DFT results

Mg₃CdZn₄O₈ in Pm, No. 6 was studied in PBEsol, where its computed direct band gap equals 1.222 eV.
Within PBE0@PBE, AlGaPAs in P4̄m2, No. 115 is found to have a computed energy band gap of 2.4 eV.
SnHgS2 in P4mm was studied in rev-vdW-DF2, where its ρ equals 6.454 g/cm³, its mean nearest-neighbor separation equals 2.642 Å, its a equals 5.122 Å, its lattice constant c equals 3.759 Å and its mean bond length between the Hg site and its 4 nearest neighbours equals 2.568 Å.
RbHg2AsSe in I-4m2 was studied in PET-OMAD-S+D3(BJ) (machine-learned potential), where its atomic volume equals 32 Å³/atom.
Fe5Co2PdNi2 in P4/mmm (at 2 GPa) was studied in PBE, where its atomic volume equals 12 Å³/atom.
Within PBEsol, Hg3ZnS3Se in Pm is found to have an atomic volume of 25 Å³/atom.
Within r2SCAN+rVV10, romarchite (tin(II) oxide) is found to have an atomic volume of 17 Å³/atom. In experiments on it, the volume is 17.48 Å³/atom (diffraction).
CSi11 in Pmm2 was studied in PBEsol, where its atomic volume equals 18 Å³/atom.
Within rSCAN, Ruddlesden–Popper Sr₃V₂O₇ (-2% [001] uniaxial strain) is found to have a D(E) averaged from about 0.4 eV below to about 0.4 eV above EF of 0.312 states/eV per atom.
Within PBEsol, PbBiFeTiO₆ in Imm2, No. 44 (ε_biax = -1% in the (100) plane) is found to have a computed energy band gap of 0.5 eV.
Within PBEsol, zinc-blende indium monobismuthide is found to have an atomic volume of 38 Å³/atom. In experiments on InBi (P4/nmm), the volume is 29.88 Å³/atom (diffraction).
GaAlAsSb in P3m1, No. 156 was studied in PBE, where its second-order elastic constant C33 equals 118.1 GPa, its second-order elastic constant C44 equals 26.75 GPa, its Poisson's ratio (Hill) equals 0.247, its empirical-model Hv equals 4.996 GPa, its aggregate compressional wave velocity VP equals 4.644 km s⁻¹ and its isotropic aggregate VS equals 2.693 km s⁻¹.
Sr4V3O10 in C2/m was studied in r2SCAN, where its net magnetic moment μ equals 0.2 Bohr magnetons per atom.
barium monoferrite in P6₃22, No. 182 was studied in PBEsol, where its largest single-site spin moment (m_max) equals 3.347 μ_B. In experiments on BaFe2O4 (Cmc21), the ordered moment is 4.58 μB (for Fe).
GeSi₃O₈ in P321, No. 150 was studied in HSE06@PBE, where its computed energy band gap equals 6.4 eV.
Within PBE+D3(BJ), InAg₃O₂ in Cmce, No. 64 is found to have a D(E) averaged from about 0.4 eV below to about 0.4 eV above EF of 0.119 states/eV per atom.
Tl₂KVF₆ in Fm3̄m, No. 225 was studied in r2SCAN, where its D(E) averaged from about 0.2 eV below to about 0.2 eV above EF equals 0.750 states/eV per atom, its electron spin polarization in an energy window around EF equals 100 % and its largest single-site spin moment (m_max) equals 1.831 μ_B.
TaSiC₂ in P4̄m2, No. 115 was studied in PBE, where its ρ equals 7.742 g/cm³, its mean nearest-neighbor separation equals 1.977 Å, its a equals 3.229 Å, its lattice constant c equals 4.793 Å and its mean bond length between the Ta site and its 4 nearest neighbours equals 2.086 Å.
Ba2SrTi3O9 in Cmmm (at 10 GPa) was studied in r2SCAN, where its computed direct band gap equals 2.431 eV.
Within PET-OMAD-S (machine-learned potential), ZrMoCN in R3m is found to have a lowest zone-centre optic mode frequency (negative when imaginary) of 164.3 cm-1.
VMnAs in P4/nmm, No. 129 was studied in PBEsol (remark: doubtful), where its D(E) averaged from about 0.2 eV below to about 0.2 eV above EF equals 1.037 states/eV per atom.
4H-carborundum (ε_biax = -1.5% in the (101̄0) plane) was studied in HSE06@PBE, where its computed direct band gap equals 4.378 eV. Experimentally, unstrained SiC (cubic, F-43m) has a smallest direct gap of 6.0 eV (300 K).
Within LAK, Na2Mn2AsSb in P4mm is found to have a largest single-site spin moment (m_max) of 3.954 μ_B.
GeSi₁₁ in Cm, No. 8 (ε_biax = -1.6% in the (001) plane) was studied in MACE-MPA-0 (machine-learned potential), where its strain energy Es equals 5.373 meV atom⁻¹ and its mean biaxial stress (tension positive) equals -2.598 GPa.